crystal & symmetry & case & functional & volume [Å³ per atom] & measured \\
\hline
NaCl-type BaS & - & under 6 GPa pressure & MACE-MPA-0 (machine-learned potential) & 30.2 & BaS (Fm-3m) at ambient pressure: volume = 32.58 Å³/atom (diffraction) \\
rock-salt SrTe & - & - & DFT (PBE) & 38.0 & - \\
YScGa2N4 & P4mm & - & PET-OMat-S+D3(BJ) (machine-learned potential) & 11.5 & - \\
rock-salt ScAs & - & - & DFT (PBE) & 20.6 & volume = 20.39 Å³/atom (diffraction) \\
Pt2Al3 & P-3m1 & - & MACE-MPA-0 (machine-learned potential) & 16.2 & - \\
TiVCN & P3m1, no. 156 & - & MACE-MPA-0 (machine-learned potential) & 9.2 & - \\
rock-salt MgS & - & under 5 GPa pressure & PET-OMAD-S (machine-learned potential) & 16.4 & MgS (Fm-3m) at ambient pressure: volume = 17.61 Å³/atom (diffraction) \\
Ca$_{3}$Al$_{2}$Si$_{2}$ & Immm, no. 71 & - & MACE-MPA-0 (machine-learned potential) & 24.4 & volume = 23.85 Å³/atom (diffraction) \\
rock-salt ScN & - & - & SevenNet-l3i5 (machine-learned potential) & 11.5 & volume = 10.94 Å³/atom (diffraction) \\
PdAuInSb & P3m1 & - & WC & 21.5 & - \\
wurtzite SiC & - & -2.25% (10-10) biaxial strain & DFT (PBEsol) & 10.0 & unstrained SiC (P63mc): volume = 10.34 Å³/atom (diffraction) \\
AlB2-type HfB2 & P6/mmm & -2.4% uniaxial strain along [0001] & r2SCAN meta-GGA & 9.7 & unstrained HfB2 (P6/mmm): volume = 9.90 Å³/atom (diffraction) \\
alpha-Ta & - & under 3 GPa pressure & EAM (force field) & 17.7 & Ta (Im-3m) at ambient pressure: volume = 18.06 Å³/atom (diffraction) \\
alpha-Sn & Fd-3m & at 1.5 GPa & PET-OMat-S (machine-learned potential) & 35.4 & Sn (Fd-3m) at ambient pressure: volume = 34.19 Å³/atom (diffraction) \\
rock-salt SrS & Fm-3m & +1.5% biaxial strain in the (001) plane & r2SCAN meta-GGA & 28.3 & unstrained SrS (Fm-3m): volume = 27.26 Å³/atom (diffraction) \\
TiWRuC & P63mc & - & PW91 & 12.9 & - \\